{"compound": "LaMnO3", "space_group": "Pnma", "method": "GGA-PBEsol", "net moment [μB/atom]": 0.8}
{"compound": "GaSn3N", "space_group": "Cmcm, No. 63", "method": "HSE06 hybrid DFT", "energy of formation [eV/atom]": 0.5}
{"compound": "PdCo4", "space_group": "R-3m, No. 166", "method": "GGA-PBEsol", "net moment [μB/atom]": 1.4}
{"compound": "AlLiAuSc", "space_group": "F-43m, No. 216", "method": "GGA-PBEsol", "remark": "without LO-TO splitting", "top optical phonon [cm-1]": 380}
{"compound": "Sn3CGe2", "space_group": "P-4m2, No. 115", "method": "MACE-MPA-0 (machine-learned potential)", "volume [Å³/atom]": 24}
{"compound": "Bi3PtNi", "space_group": "P21/m, No. 11", "system": "at 6 GPa", "method": "HSE06 hybrid DFT", "volume [Å³/atom]": 22}
{"compound": "TiO2", "space_group": "Fd-3m, No. 227", "method": "GGA-PBEsol", "volume [Å³/atom]": 24, "experimental value": "TiO2 (P42/mnm): volume = 10.39 Å³/atom (300 K, diffraction)"}
{"compound": "Ga2CuAu4Mn", "space_group": "P4/mmm, No. 123", "method": "SCAN", "remark": "not the ground state", "density of states within about 0.2 eV of the Fermi level [states/eV per atom]": 0.285, "spin polarisation near the Fermi level [%]": -4.99, "largest spin moment on one atom [μB]": 4.043}